mercury chromium sulfide (HgCr2S4) [Fd-3m, #227]; r2SCAN meta-GGA; net moment: 0.9 μB per atom [experiment: saturation moment per atom 0.764 μB (spinel)]
cubic CaRuO3 [Pm-3m], on the lattice of SrRuO3; DFT (PBEsol); net moment: 0.4 μB per atom
InGaNSb [Cm, #8]; rVV10; mean distance from the Ga site to its first shell of neighbours: 1.976 Å
FeB-type titanium monosilicide [Pnma, #62], -1.2% [010] uniaxial strain; DFT (PBE); volume: 15 Å³ per atom
Co2P [Pnma]; DFT-LDA; volume: 10 Å³ per atom [experiment: volume 10.92 Å³/atom (diffraction)]
IrZrP2 [P4/nmm, #129]; SevenNet-0 (machine-learned potential); elastic constant C11: 227.6 GPa; elastic constant C12: 146.9 GPa; elastic constant C13: 115.6 GPa; elastic constant C33: 215.2 GPa; elastic constant C44: -3.02 GPa
SnMgO2 [Cm, #8]; DFT-LDA; energy of formation: -1.9 eV per atom
GaAl2N3 [P3m1], +2% biaxial strain in the (11-20) plane, other dimensions held; DFT (PBEsol); mean distance to the nearest neighbour: 1.926 Å; shortest distance from N to its first shell of neighbours: 1.918 Å; longest distance from N to its first shell of neighbours: 1.989 Å